First-principles data

ZrMoN2 (P-6m2), +4.5% shear strain between [1-100] and [11-20] / RPBE / DOS near EF (about ±0.2 eV): 0.523 states/eV per atom
ordered WSe1.25Te0.75 (Pm) / LDA (remark: doubtful: it includes the strain energy of another functional's geometry) / heat of formation: -0.39 eV/atom
PtNiSi2 (P4mm) / rev-vdW-DF2 / DOS near EF (about ±0.2 eV): 0.268 states/eV per atom / Fermi-surface average of vF: 5.637 10⁵ m/s
Fe2Cr3B (P4_132) / PBE / magnetic moment per atom: 0.54 μB/atom
YPt2InP (P4/nmm), at 5 GPa / LAK / DOS near EF (about ±0.2 eV): 0.538 states/eV per atom
trigonal Bi2Pt (P31m) / r²SCAN+D3(BJ) / a: 6.595 Å / lattice parameter c: 6.187 Å / crystal density: 13.10 g/cc / mean NN distance: 2.781 Å; vs experiment: a = 6.571, c = 6.159 Å (trigonal layered, single crystal); Bi2Pt (pyrite, Pa-3): density = 13.526 g/cm³ (298 K)
NaLiZnO2 (I4mm), at 7.5 GPa / PET-OMAD-S (machine-learned potential) / V/N: 11.3 Å^3/atom
CaSrTi2O6 (Fm-3m) / LDA / shear modulus (VRH average): 121.5 GPa / isotropic Young's modulus in the Voigt–Reuss–Hill (VRH) scheme: 303.7 GPa / C11: 390.8 GPa / C12: 108.5 GPa / C44: 109.8 GPa
2H-PbI2, under biaxial strain of +1.5% in the (0001) plane / GW (G₀W₀@PBE) / computed minimum direct band gap: 3.049 eV; vs experiment: unstrained PbI2 (hexagonal, P-3m1): band gap = 2.57 eV
cubic perovskite PbCsBr3, -1.5% uniaxial strain parallel to [110] / PET-OMAD-S (machine-learned potential) / lowest Γ-point phonon frequency excluding acoustic modes (imaginary reported as negative): -25.66 cm-1
SbTiNbO6 (P-1), under biaxial strain of -0.5% in the (001) plane / PET-MAD-S 1.6 (machine-learned potential) / energy difference ΔE with respect to the unstrained lattice: 0.435 meV per atom / average in-plane stress (tensile positive): -1.107 GPa
CoAuAs (P-62m), under an applied pressure of 2.5 GPa / PBEsol (remark: doubtful) / smallest first-neighbour distance of cobalt: 2.538 Å
LuNaSe2 (R-3m) / PET-MAD-S 1.6 (machine-learned potential) / lowest Γ-point phonon frequency excluding acoustic modes (imaginary reported as negative): 112.9 cm-1
ZrHfS2Se2, freestanding sheet, in-plane εxx = εyy = -1.5% / SevenNet-l3i5 (machine-learned potential) / energy difference ΔE with respect to the unstrained lattice: 4.679 meV per atom / average in-plane stress σ2D (+ tensile, − compressive): -1.284 N/m
zinc-blende ZnS (F-43m) / r²SCAN0 / computed energy gap: 4.46 eV; vs experiment: band gap = 3.8 eV (zincblende, direct)
ordered Mg0.5Zn0.5S (P4/mmm) / PET-MAD-S 1.6 (machine-learned potential) / heat of formation: -1.20 eV/atom